Computed values

formula; symmetry; system; functional; remark; result; measured
Rh2In2Sn; P-3m1; -3% biaxial strain in the (0001) plane; r2SCAN; -; "a-axis length 4.325 Å; c-axis length 5.734 Å; ρ_calc 9.905 g/cm³; ⟨dNN⟩ 2.696 Å; minimum first-shell distance around Rh 2.638 Å; longest Rh–neighbour distance in the first coordination sphere 3.021 Å"; -
CaPd2AsP3; Imm2; +1.2% biaxial strain in the (001) plane; r2SCAN; -; "a-axis length 5.521 Å; cell parameter along the b axis 7.151 Å; c-axis length 7.149 Å; ρ_calc 4.951 g/cm³; ⟨dNN⟩ 2.385 Å; minimum first-shell distance around Pd 2.368 Å"; -
Ir5Pt3; P4/mmm; at 5 GPa; r2SCAN; -; "a-axis length 2.728 Å; c-axis length 15.49 Å; ρ_calc 22.27 g/cm³; ⟨dNN⟩ 2.689 Å; minimum first-shell distance around Ir 2.650 Å; longest Ir–neighbour distance in the first coordination sphere 2.779 Å"; -
trigonal Sr3SSe2; P-3m1; -; HSE06; -; "a-axis length 4.377 Å; c-axis length 10.73 Å; ρ_calc 4.224 g/cm³; ⟨dNN⟩ 3.085 Å; minimum first-shell distance around S 3.051 Å; longest S–neighbour distance in the first coordination sphere 3.051 Å"; -
tetragonal ordered SrS0.2Se0.8; I4/mmm; under 1 GPa pressure; HSE06; -; "a-axis length 4.373 Å; c-axis length 30.89 Å; ρ_calc 4.420 g/cm³; ⟨dNN⟩ 3.061 Å"; -
trigonal AlGa3N2P2; P3m1; under uniaxial strain of +0.75% in the [11-20] direction; PBEsol; -; "a-axis length 3.500 Å; c-axis length 11.65 Å; ρ_calc 4.361 g/cm³; ⟨dNN⟩ 2.047 Å; minimum first-shell distance around P 2.257 Å; longest P–neighbour distance in the first coordination sphere 2.351 Å"; -
tetragonal SnRh2Cr; I4/mmm; under uniaxial strain of -2% in the [110] direction; r2SCAN; -; "a-axis length 4.063 Å; c-axis length 7.264 Å; ρ_calc 10.43 g/cm³; ⟨dNN⟩ 2.725 Å; minimum first-shell distance around Rh 2.725 Å; longest Rh–neighbour distance in the first coordination sphere 2.900 Å"; unstrained SnRh2Cr (I4/mmm): a = 4.09, c = 7.16 Å
orthorhombic PdO2F; C2221; -; r2SCAN; doubtful: two programs disagree under PBEsol; a-axis length 5.639 Å; -
AgHg2AlTe4; I-42m; at 1.5 GPa; HSE06; -; "a-axis length 6.407 Å; c-axis length 12.46 Å; ρ_calc 6.794 g/cm³; ⟨dNN⟩ 2.682 Å; minimum first-shell distance around Hg 2.808 Å; longest Hg–neighbour distance in the first coordination sphere 2.808 Å"; -
3R-WS2; -; under uniaxial strain of -1.2% in the [1-100] direction; r2SCAN+D3(BJ); -; "a-axis length 3.145 Å; c-axis length 18.60 Å; ρ_calc 7.697 g/cm³; ⟨dNN⟩ 2.395 Å; minimum first-shell distance around W 2.395 Å; longest W–neighbour distance in the first coordination sphere 2.406 Å"; "unstrained WS2 (3R, R3m): density = 7.73 g/cm³; unstrained WS2 (rhombohedral, R3m): a = 3.162, c = 18.5 Å"
H; Pa-3; at 4 GPa; HSE06+D3; doubtful: two programs disagree under rVV10; "a-axis length 3.702 Å; ΔV/V0 -40.24 %"; -
rhombohedral SnBaS3; R-3c; -; HSE06; -; "a-axis length 7.235 Å; c-axis length 16.62 Å; ρ_calc 4.657 g/cm³; ⟨dNN⟩ 2.667 Å; average distance from Sn to its 6 nearest neighbors 2.561 Å"; SnBaS3 (monoclinic): density = 4.14 g/cm³ (experimental)
tetragonal PdBaSiGe2; I4mm; -; r2SCAN; -; "a-axis length 4.547 Å; c-axis length 10.20 Å; ρ_calc 6.570 g/cm³; ⟨dNN⟩ 2.708 Å"; -
In2CuGa3O6; C2/m; -; r2SCAN; -; "a-axis length 5.150 Å; cell parameter along the b axis 8.894 Å; c-axis length 6.578 Å; ρ_calc 6.826 g/cm³; ⟨dNN⟩ 2.011 Å; β angle of the conventional unit cell 105.0 °"; -
cubic RuCrNb2; Fm-3m; -; r2SCAN; -; "a-axis length 6.248 Å; ρ_calc 9.229 g/cm³; ⟨dNN⟩ 2.705 Å"; -
Ag2In; Cmcm; -; r2SCAN; -; "a-axis length 8.977 Å; cell parameter along the b axis 5.207 Å; c-axis length 4.861 Å; ρ_calc 9.663 g/cm³; ⟨dNN⟩ 2.938 Å; average distance from In to its 12 nearest neighbors 3.007 Å"; -